cadmium zinc sulfide (CdZnS2) in Cm, applied [100]–[010] shear of +3.6%
functional: PBE0@PBE
computed bandgap energy: 3.24 eV

InPS4 in I-4
functional: HSE06@PBE
computed bandgap energy: 3.33 eV
measured: band gap 3.44 eV

Sn2OF2 in C2/m, +1.6% (100) biaxial strain
functional: HSE06
computed bandgap energy: 3.34 eV

gallium monophosphide in F-43m, fixed GaAs cell
functional: RPBE+D3
computed bandgap energy: 0.80 eV
measured: unstrained GaP (F-43m): band gap 2.26 eV (300 K)

tin tungsten sulfide (SnWS4) in P2/m, at a pressure of 3 GPa
functional: LDA
computed bandgap energy: 0.00 eV

TaN in P-62m, -1.6% uniaxial strain along [0001]
functional: PBEsol
computed bandgap energy: 0.00 eV
measured: unstrained TaN (ε, hexagonal, P-62m): band gap 0 eV (a metal, no gap)

mercury gallium sulfide in P-42m
functional: GW (G0W0 from PBE)
computed bandgap energy: 1.95 eV
measured: HgGa2S4 (phase not stated): band gap 2.84 eV (direct)

orthorhombic germanium(II) sulfide in Pnma
functional: HSE06@PBE
computed bandgap energy: 1.64 eV
measured: band gap 1.65 eV (orthorhombic, direct)

B6N5Sb in P-6m2
functional: r2SCAN+rVV10
computed bandgap energy: 0.00 eV

scandium indium nitride (Sc5InN6) in C2/m
functional: PBEsol
computed bandgap energy: 0.62 eV

CuAlO2 in P4mm, on the lattice of CuGaO2
functional: PBE+D3(BJ)
computed bandgap energy: 0.00 eV

MoWSSe3 in P3m1, +2% (0001) biaxial strain
functional: PBE+D3(BJ)
computed bandgap energy: 0.71 eV